First-principles data

compound, symmetry, functional, bulk modulus [GPa], experiment
monoclinic Os2FeSrBa4O12, C2/m, r²SCAN+U, 90, -
monoclinic IrTe2, P2/m, DFT (LDA), 95, IrTe2 (P-3m1): bulk modulus = 132 GPa
triclinic Zr2Y2O7, P-1, DFT (r2SCAN), 168, -
wurtzite-derived Mg2SbN3, -, r²SCAN+rVV10, 127, -
monoclinic AlRb2OHF5, P2, r²SCAN+rVV10, 36, -
rhombohedral CaSb2Te4, R-3m, r²SCAN+rVV10, 32, -
tetragonal ZrSc3C2N2, P4/mmm, DFT (r2SCAN), 201, -
AuCu3-type In3Sc, Pm-3m, DFT (r2SCAN), 65, -
SrMg3Hg2, P6/mmm, DFT (r2SCAN), 41, -
wurtzite CdSe, P63mc, DFT (r2SCAN), 51, bulk modulus = 53.7 GPa (wurtzite)
tetragonal Ni2La3C2, I-4m2, DFT (r2SCAN), 62, -
trigonal ZnLi2SeS, P3m1, DFT (r2SCAN), 39, -
FeN, F-43m, DFT (r2SCAN), 168, "FeN (P63/mmc): bulk modulus = 185 GPa (single crystal, single-crystal synchrotron XRD in a diamond anvil cell)"
rhombohedral TaHgHS2, R3m, r²SCAN+rVV10, 48, -
tetragonal TiNiSr2O5, P4/mmm, r²SCAN+rVV10, 170, -
hexagonal In, P63/mmc, DFT (r2SCAN), 42, "In (tetragonal, I4/mmm): bulk modulus = 41.6 GPa (single crystal, 298 K, Reuss value from single-crystal elastic constants)"